Compound; Space group; Case; Theory; Remark; Computed lowest direct bandgap [eV]; observed
NaNCO; R3m; at 7.5 GPa; DFT (r2SCAN); -; 5.405; -
LaScO₃; P6̄m2; same cell size and shape as LaYO₃; HSEsol; -; 3.221; unstrained LaScO3 (Pnma): band gap = 6.0 eV (onset of optical conductivity)
GaAlO₃; R3m; -; PBEsol+D3; -; 1.917; GaAlO3 (alloy, R-3c): band gap = 6.45 eV (film, XPS energy-loss onset)
zinc-blende ZnS; F4̄3m; uniaxially strained by -0.75% along [111]; DFT-PBE; -; 1.994; unstrained ZnS (sphalerite, F-43m): band gap = 3.54 eV (298 K)
cubic BaF₂; Fm3̄m; -; LDA (VWN); -; 6.640; smallest direct gap = 11.0 eV (fluorite, single crystal, Γ15-Γ1 interband transition, above exciton peak, reflection spectra)
MgGeN₂; R3m; biaxially strained by +1.2% in the (0001) plane; DFT-PBEsol; doubtful: the gap is so narrow that the bands may be crossed or inverted; 0.135; MgGeN2 (Pna21): band gap = 4.28 eV (film, optical transmittance)
marcasite-type OsAs₂; -; -; DFT-PBE; -; 0.920; -
zinc-blende ZnO; -; -; DFT-PBEsol; -; 0.617; band gap = 3.27 eV (zinc blende)
B₂NP; P4̄m2; -; B3LYP; -; 2.252; -
rock-salt SrS; -; biaxially strained by +1.2% in the (001) plane; GW (G0W0 from LDA); -; 4.585; unstrained SrS (NaCl type, Fm-3m): smallest direct gap = 4.83 eV (single crystal, 2 K, direct gap at X point)
zinc-blende GaAs; F-43m; -; HSE06@PBE; -; 1.249; band gap = 1.42 eV (cubic, direct)
AlBP₂; R3m; -; HSE06@PBE; -; 2.371; -
B1 PbS; -; biaxially strained by +1% in the (001) plane; DFT-PBEsol; -; 0.261; unstrained PbS (rocksalt, Fm-3m): smallest direct gap = 0.41 eV (300 K, direct)
Na2Te; Fm-3m; at 1.5 GPa; HSE06@PBE; -; 3.044; -
GaAl₂PN₂; Cm; -; DFT (r2SCAN); -; 0.388; -
InAlO3; R3m; -0.5% biaxial strain in the (0001) plane; HSE06@PBE; -; 4.230; -
KLiTe; P4/nmm; -; DFT (LDA); -; 2.574; -
rosiaite-type CaSb₂O₆; -; -; PBE0@PBE; -; 5.663; -
MgZnO2; P3m1; +2% biaxial strain in the (0001) plane, other dimensions held; DFT (r2SCAN); -; 2.206; MgZnO2 (alloy, P63mc): band gap = 4.5 eV (film)
NaCl-type BaSe; -; biaxially strained by +1% in the (001) plane; HSE06@PBE; -; 2.969; unstrained BaSe (NaCl structure, Fm-3m): smallest direct gap = 3.66 eV (2 K, at X)
rock-salt SrTe; -; biaxially strained by +0.8% in the (001) plane; HSE06@PBE; -; 3.248; unstrained SrTe (Fm-3m): smallest direct gap = 3.6 eV (optical spectroscopy)
YPtSb; F4̄3m; at 1.5 GPa; HSE06@PBE; -; 1.057; YPtSb (F-43m) at ambient pressure: band gap = 0.16 eV (high-temperature resistivity)
2H-SiC; P63mc; +1.6% biaxial strain in the (11-20) plane; GW (G0W0 from PBEsol); -; 4.957; unstrained SiC (3C, F-43m): smallest direct gap = 6.0 eV (298 K)
fluorite-type SrCl2; Fm-3m; +1% biaxial strain in the (110) plane; GW (G0W0 from PBE); -; 8.041; unstrained SrCl2 (Fm-3m): band gap = 7.5 eV (Cl K and L2)
Zn₂STe; P4̄m2; biaxially strained by +3% in the (001) plane, cell otherwise fixed; HSEsol; -; 1.739; -
B₃N₂P; I4̄m2; -; HSE06@PBE; -; 2.506; -
AlSb; -; uniaxially strained by -1.5% along [001]; GW (G0W0 from PBE); -; 2.312; unstrained AlSb (zincblende, F-43m): smallest direct gap = 2.3 eV (295 K, critical point E0, electroreflectance)
AlN; -; biaxially strained by +2% in the (0001) plane; GW (G0W0 from PBE); -; 5.357; unstrained AlN (adamantine, P63mc): band gap = 6.2 eV (300 K)
Ca2ZnN2; I4/mmm; at 16 GPa; DFT (r2SCAN); -; 1.390; Ca2ZnN2 (crystalline Ca2ZnN2, I4/mmm) at ambient pressure: smallest direct gap = 1.9 eV (powder)
InAl2P3; I-4m2; on the lattice of GaAl2P3; DFT-PBE; -; 1.710; -
ZnGeN₂; R3̄m; biaxially strained by +2.4% in the (0001) plane, cell otherwise fixed; HSE06@PBE; -; 1.865; unstrained ZnGeN2 (Pna21): band gap = 3.3 eV (approximate value)
TiOS; P2₁3; -; hybrid DFT (HSE06); -; 2.814; -